Computed values

Within WC, rock salt YSe (space group Fm-3m) (-1.2% biaxial strain in the (001) plane) is found to have a calculated VBM–CBM gap of 0.0 eV. Experimentally, unstrained YSe (Fm-3m) has a band gap of 0 eV (a metal, no gap).
smithsonite (ZnCO3) (space group R-3c) (at 20 GPa) was studied in HSE06@PBE, where its calculated VBM–CBM gap equals 6.1 eV.
Within HSE06@PBE, HgCl2 (space group Pnma) (on the lattice of PbCl2) is found to have a calculated VBM–CBM gap of 2.0 eV. Measurements on unstrained HgCl2 (Pnma) find a band gap of 4.4 eV.
BeLiAs (space group P6_3/mmc) (on the lattice of LiBeSb) was studied in GW (G₀W₀@PBE), where its calculated VBM–CBM gap equals 2.0 eV.
Within PW91, Ni6CoMn (space group P4/mmm) is found to have a calculated VBM–CBM gap of 0.0 eV.
ZrCdO2Br2 (space group P4mm) (on the lattice of PbZrO2Br2) was studied in PBE+rVV10L, where its calculated VBM–CBM gap equals 1.5 eV.
Al2Ga3InN6 (space group R3) (+3% biaxial strain in the (0001) plane, other dimensions held) was studied in HSE06@PBE, where its calculated VBM–CBM gap equals 2.7 eV.
BaHg (space group Pm-3m) (-1% biaxial strain in the (001) plane) was studied in DFT-PBE, where its calculated VBM–CBM gap equals 0.0 eV. In the lab, unstrained BaHg (CsCl type, Pm-3m) shows a band gap of 0 eV (a metal, no gap).
Within HSE06@PBE, In2SeS (space group P-3m1) (-0.5% biaxial strain in the (0001) plane) is found to have a calculated VBM–CBM gap of 1.4 eV.
Within GLLB-SC, vacancy-ordered double perovskite SnCs2Cl6 (space group Fm-3m) (+2.4% biaxial strain in the (001) plane, other dimensions held) is found to have a calculated VBM–CBM gap of 5.2 eV. Experiment gives unstrained SnCs2Cl6 (Fm-3m) an optical gap of 4.66 eV (diffuse reflectance).
GaAgSeTe (space group P3m1) (-1.6% uniaxial strain along [0001]) was studied in PBE+D3(BJ), where its calculated VBM–CBM gap equals 0.0 eV.
Within DFT-PBEsol, HfW4C5 (space group P-6m2) is found to have a calculated VBM–CBM gap of 0.0 eV.
Al2TeSe (space group R3m) was studied in PBEsol0, where its calculated VBM–CBM gap equals 2.2 eV.
NbLuO4 (space group P-4m2) was studied in DFT-PBE, where its calculated VBM–CBM gap equals 1.4 eV.
Within DFT-PBEsol, Ni2PtCoSi4 (space group Pm) (+2% biaxial strain in the (001) plane) is found to have a calculated VBM–CBM gap of 0.0 eV.
Within GW (G₀W₀@PBE), PtCs2H6 (space group Fm-3m) is found to have a calculated VBM–CBM gap of 6.1 eV.